Computed values

Within MS-PBEl, rhombohedral Bi₂BaB₂O₇ in R32 is found to have an atomic volume of 15 Å³/atom.

Within DFT (r2SCAN), rhombohedral zinc mercury lead oxide (ZnHgPb₂O₆) in R3 is found to have an atomic volume of 13 Å³/atom.

Within DFT-PBEsol, ZnO in P63mc is found to have an atomic volume of 12 Å³/atom.

Within hybrid DFT (HSE06), GeTiO4 in Cc (-1% biaxial strain in the (100) plane) is found to have an atomic volume of 21 Å³/atom.

SnSi3 in P-4m2 was studied in DFT-PBEsol, where its atomic volume equals 23 Å³/atom.

Within rVV10, monoclinic hafnium selenide (HfSe₃) in P2₁/m (biaxial ε∥ = -0.5%, (001) plane) is found to have an atomic volume of 24 Å³/atom.

coesite (SiO₂) in C2/c (biaxial ε∥ = -0.5%, (010) plane) was studied in DFT (r2SCAN), where its atomic volume equals 11 Å³/atom. Experimentally, unstrained SiO2 (C2/c) has a volume of 11.39 Å³/atom (diffraction).

rhombohedral scandium zinc oxide (Sc₂ZnO₄) in R3m was studied in AM05, where its atomic volume equals 12 Å³/atom.

Within rVV10, orthorhombic WO₂Cl₂ in Pmc2₁ is found to have an atomic volume of 24 Å³/atom.

LaAl in P63/mmc was studied in BEEF-vdW, where its atomic volume equals 27 Å³/atom.

Ca2Al3 in Immm was studied in r²SCAN+D3(BJ)-ATM, where its atomic volume equals 24 Å³/atom.

orthorhombic TaAu₃Se₂Te₂ in Cmm2 was studied in DFT (LDA), where its atomic volume equals 27 Å³/atom.